AlB3N4 (C2/m, No. 12), +1% (001) biaxial strain | rVV10 | reciprocal of the direction-averaged inverse hole effective mass: 1.993 mₑ | energy relative to the unstrained structure: 2.809 meV atom⁻¹ | direction-averaged in-plane stress σip (positive for tension): 4.393 GPa
β-MoSi2 (P6222), +2% biaxial strain in the (0001) plane | r2SCAN (remark: without LO-TO splitting) | ω_max(Γ): 418 cm^-1; vs lab value: unstrained MoSi2 (I4/mmm): highest zone-centre phonon = 440 cm⁻¹ (Raman scattering)